First-principles data

HSE06+D3(BJ) run on C2I4O2Pt2 (space group C2/c), at a pressure of 4 GPa finished: volume = 22.7 Å³ per atom
BEEF-vdW run on SnP (tin monophosphide) (space group P-3m1) (remark: doubtful: it relaxed to a cell whose proportions differ from the given one's by over 8%) finished: volume = 27.7 Å³ per atom
r2SCAN+D3(BJ) run on Ca2Ir4InGe3 (space group P-4m2), -1.2% axial strain in the [001] direction finished: volume = 18.4 Å³ per atom
GGA-PBEsol run on TiNi4Ga3 (space group I4/mmm) finished: volume = 12.1 Å³ per atom
GGA-PBEsol run on Ba2CaCu2Tl2O8 (space group I4/mmm) finished: volume = 14.5 Å³ per atom [experimental value: volume 14.52 Å³/atom (diffraction)]
SevenNet-0 (machine-learned potential) run on AuCuHgSnTe4 (space group I-4) finished: volume = 32.8 Å³ per atom
r²SCAN run on Mo2Cr2C3 (space group C2/m), -1.5% axial strain in the [010] direction finished: volume = 10.5 Å³ per atom
r²SCAN run on V2Ni3Pd3 (space group Fmmm) finished: volume = 12.9 Å³ per atom
LDA run on SiTe2 (silicon ditelluride) (space group I4/mcm), at a pressure of 3 GPa finished: volume = 24.0 Å³ per atom
GGA-PBEsol run on MnCu4Hg5 (space group P4/mmm) finished: volume = 16.1 Å³ per atom
GGA-PBEsol run on Ca2Al3GaB4O14 (space group R3) finished: volume = 13.2 Å³ per atom
OFR2 run on Nb2MoCu (space group P4/mmm) finished: volume = 15.6 Å³ per atom